Simulation summary

[PBEsol] GeSi₅ in P3m1, at 2 GPa: lowest optical phonon at the zone centre (negative if imaginary) = 78.48 cm⁻¹
[PBE0@PBE] CsTlP₂S₆ in Imm2, +2.4% biaxial strain in the (100) plane, other dimensions held: calculated smallest direct gap = 3.590 eV
[GW (G0W0@PBE)] C40 CrSi₂: calculated smallest direct gap = 0.640 eV; vs experiment: smallest direct gap 0.67 eV (optical absorption)
[PBE0@PBE] AlGaN2 in P3m1, -1.5% uniaxial strain along [1-100]: calculated band gap = 4.61 eV
[WC] LiBeP in P4/nmm, on the lattice of LiBeAs (remark: doubtful): elastic constant C44 = 36.08 GPa, Poisson's ratio (Hill average) = 0.174, longitudinal speed of sound in a polycrystal = 6.954 km/s, transverse speed of sound in a polycrystal = 4.368 km/s, elastic Debye temperature = 590.7 K
[PBE] La₂Y₂Lu₂O₉ in P3m1, +1.2% uniaxial strain along [0001]: energy relative to the unstrained cell = 0.725 meV/atom, uniaxial stress, positive in tension = 1.338 GPa
[LDA] wurtzite InP in P6₃mc: electron effective mass = 0.06 electron masses; vs experiment: InP (P63mc): electron mass 0.093 m_e (nanostructure, in the basal plane, magneto-photoluminescence up to 29 T)
[PBE] ThCr2Si2-type BaRu2As2 in I4/mmm, -2.25% biaxial strain in the (001) plane, other dimensions held: mean distance to the nearest neighbour = 2.617 Å, shortest distance from Ba to its first shell of neighbours = 3.413 Å, longest distance from Ba to its first shell of neighbours = 4.365 Å
[PBEsol] CuAuZn₂Ge₂ in R3m: volume = 17.0 Å³ per atom
[HSE06@PBE] Ba₂SrO₃ in P3̄m1, at 2 GPa: calculated band gap = 3.90 eV
[LDA] TaWNbAsP₂ in Cm: mean distance from the Nb site to its 6 nearest neighbours = 2.506 Å
[optB88-vdW] cubic perovskite YAlO3 in Pm-3m: volume = 10.3 Å³ per atom; vs experiment: YAlO3 (P63/mmc): volume 12.34 Å³/atom (diffraction)